First-principles data

compound & space group & system & functional & remark & result & experiment \\
\hline
Mg1 Nb2 Pt9 & P4/mmm, No. 123 & - & DFT (r2SCAN) & - & mean density of states in a window of roughly ±0.4 eV centred on E$_{F}$ 0.479 states/eV per atom & - \\
V1 Zn2 & C2/m, No. 12 & with the lattice vectors of VAu$_{2}$ & DFT-PBEsol & - & mean density of states in a window of roughly ±0.4 eV centred on E$_{F}$ 0.901 states/eV per atom; spin polarisation near the Fermi level 15.46 %; highest spin magnetic moment among all atomic sites 1.973 Bohr magnetons & - \\
Ga1 Pt1 V1 & Cmcm, No. 63 & -4.5% uniaxial deformation along [010], cell otherwise fixed & HSE12s & - & mean density of states in a window of roughly ±0.4 eV centred on E$_{F}$ 0.257 states/eV per atom; highest spin magnetic moment among all atomic sites 2.178 Bohr magnetons & - \\
Ag12In3Bi & Im-3m & -3.6% uniaxial strain along [001] & DFT (LDA) & doubtful: the k-mesh, or the interpolation on it, may be too coarse & mean density of states in a window of roughly ±0.4 eV centred on E$_{F}$ 0.311 states/eV per atom & - \\
Cr3 Pb3 S1 Te5 & Cm, No. 8 & - & DFT (r2SCAN) & - & mean density of states in a window of roughly ±0.4 eV centred on E$_{F}$ 0.305 states/eV per atom; spin polarisation near the Fermi level 97.70 %; highest spin magnetic moment among all atomic sites 3.998 Bohr magnetons & - \\
Ga2 Ni3 Sc1 & P6$_{3}$/mmc, No. 194 & uniaxial strain ε = -3% along [0001] & BLYP & - & mean density of states in a window of roughly ±0.4 eV centred on E$_{F}$ 0.508 states/eV per atom & - \\
orthorhombic MnCoSi & - & +1% (001) biaxial strain & optB88-vdW & - & mean density of states in a window of roughly ±0.4 eV centred on E$_{F}$ 0.713 states/eV per atom; spin polarisation near the Fermi level -19.90 %; highest spin magnetic moment among all atomic sites 2.841 Bohr magnetons & unstrained MnCoSi (Pnma): ordered moment 2.2 μB (for Mn, roughly, in the non-collinear state) \\
Al3 Ni1 Y1 & Pnma, No. 62 & - & rSCAN & - & mean density of states in a window of roughly ±0.4 eV centred on E$_{F}$ 0.420 states/eV per atom & - \\
Au1 Bi3 Co1 Cu1 & P-3m1, No. 164 & - & HLE17 & - & mean density of states in a window of roughly ±0.4 eV centred on E$_{F}$ 0.620 states/eV per atom & - \\
Ag2 Mg1 Se4 Te1 & Imma, No. 74 & +1% (010) biaxial strain, out-of-plane dimension fixed & DFT (r2SCAN) & doubtful: the k-mesh, or the interpolation on it, may be too coarse & mean density of states in a window of roughly ±0.4 eV centred on E$_{F}$ 0.286 states/eV per atom & - \\
Al5 Co1 Nb1 Ru5 & I-4m2, No. 119 & - & DFT-PBEsol & - & mean density of states in a window of roughly ±0.4 eV centred on E$_{F}$ 0.594 states/eV per atom; Voigt–Reuss–Hill shear modulus 113.6 GPa; polycrystalline Young's modulus (Hill) 291.1 GPa; elastic tensor component C$_{11}$ 378.2 GPa; elastic tensor component C$_{12}$ 128.8 GPa; elastic tensor component C$_{13}$ 153.7 GPa & - \\
Fe2Pd6Au & Fmmm & spins ferromagnetic & DFT (LDA) & - & mean density of states in a window of roughly ±0.4 eV centred on E$_{F}$ 0.869 states/eV per atom; spin polarisation near the Fermi level -43.41 %; highest spin magnetic moment among all atomic sites 2.985 Bohr magnetons & - \\